Simulation summary

rhombohedral GeMg3O4 [R-3m] by DFT (PBEsol) → directionally averaged hole effective mass (harmonic mean) 4.038 m0
CuAgSc2S3Te [Cm] by MACE-MPA-0+D3(BJ) (machine-learned potential) (remark: without LO-TO splitting) → ω_max(Γ) 358 cm⁻¹
HfZrNbSe6 [R3] by r²SCAN+D3(BJ) → calculated energy gap 0.00 eV
orthorhombic Ba2SrSn3O9 [Cmmm] by DFT (PBEsol) → calculated energy gap 0.97 eV
triclinic Pb5GeO8 [P-1], ε_biax = -2% in the (001) plane by r²SCAN+rVV10 → strain energy per atom 6.565 meV atom⁻¹, average in-plane stress (tensile positive) -3.133 GPa
tetragonal RhGa2 [P4/mmm] by vdW-DF3-opt2 → wavenumber of the lowest-lying optical phonon at the Brillouin zone centre (negative if imaginary) 104.0 cm⁻¹
bcc palladium by WC → DOS within ~0.2 eV of EF 1.253 states/eV per atom, average electron speed at the Fermi level 4.874 10⁵ m/s
Cs3RbRhO4 [Cm], +3.6% shear strain between [010] and [100] by hybrid DFT (HSE06) → total magnetic moment per atom 0.33 μB per atom
trigonal Mg3SeTe2 [P-3m1] by PET-OMAD-S (machine-learned potential) → ΔEf -0.95 eV/atom
orthorhombic In2Al2PAs3 [Cmm2], ε_biax = -3% in the (001) plane by DFT (PBEsol) → strain energy per atom 14.06 meV atom⁻¹, average in-plane stress (tensile positive) -3.090 GPa
tetragonal In2GaN3 [P-4m2] by MS2 (remark: doubtful: it includes the strain energy of another functional's geometry) → ΔEf -0.10 eV/atom
orthorhombic TaSe5 [Cmcm] by HSE06+D3(BJ) → average volume per atom 23.0 Å³ per atom
trigonal CuAl2GeO6 [P-3m1] by PBEsol+SOC → total magnetic moment per atom 0.11 μB per atom
La2Pd2O7 [Fd-3m] by PET-MAD-S 1.6 (machine-learned potential) → longitudinal acoustic velocity (polycrystalline average) 6.343 km s⁻¹, S-wave velocity of the polycrystalline material 3.313 km s⁻¹, elastic Debye temperature θD 467.2 K
orthorhombic NiCu3 [Pmm2], lattice fixed to that of AuCu3 by DFT (PBEsol) → spectral reflectance at 589 nm 65.16 %, n(589 nm) 2.068, extinction coefficient at 589 nm 3.785, n(193 nm) 0.952, extinction coefficient at 193 nm 1.530
Hf5Al2N3 [R-3m] by DFT (PBEsol) → ΔEf -1.31 eV/atom
HfAg5 [P4/mmm] by DFT (r2SCAN) → ρ 11.07 g/cm³, mean NN distance 2.902 Å, cell length a 2.978 Å, unit cell dimension c 12.15 Å, mean bond length between the Hf site and its 12 nearest neighbours 2.984 Å
orthorhombic GdCoPbSi2 [Aem2] by DFT (r2SCAN) (remark: doubtful: it includes the strain energy of another functional's geometry) → total-energy difference E − E(ordered I4mm) -62.42 meV atom⁻¹
hexagonal WHfS4 [P-6m2] by r²SCAN+D3(BJ) → ΔEf -1.23 eV/atom
davemaoite (calcium metasilicate) [Pm-3m], under 6 GPa by DFT (PBEsol) → average volume per atom 8.9 Å³ per atom [measured: CaSiO3 (P-1) at ambient pressure: volume 13.36 Å³/atom (diffraction)]
C15 NbCr2 [Fd-3m], at 1.5 GPa by DFT (r2SCAN) → cell length a 6.883 Å, ρ 8.020 g/cm³, mean NN distance 2.574 Å, shortest Nb nearest-neighbour distance 2.854 Å, longest Nb bond length in the first coordination shell 2.981 Å, relative volume change -0.602 % [measured: NbCr2 (Fd-3m) at ambient pressure: density 7.76 g/cm³; NbCr2 (Fd-3m) at ambient pressure: a = 6.974 Å (diffraction)]
hexagonal LaCo [P63/mmc], ε_biax = +1% in the (0001) plane by DFT (LDA) → DOS within ~0.2 eV of EF 0.732 states/eV per atom, average electron speed at the Fermi level 3.446 10⁵ m/s, spin polarisation in the vicinity of the Fermi level 3.19 %, maximum atom-resolved spin moment 0.617 μ_B, strain energy per atom -12.72 meV atom⁻¹, average in-plane stress (tensile positive) 1.272 GPa
ScBi2O4Cl [P4/mmm] by hybrid DFT (HSE06) → calculated lowest direct bandgap 2.951 eV, directionally averaged hole effective mass (harmonic mean) 0.803 m0
rhombohedral CaBi2SnO6 [R3] by DFT (PBEsol) (remark: doubtful) → directionally averaged hole effective mass (harmonic mean) 8.677 m0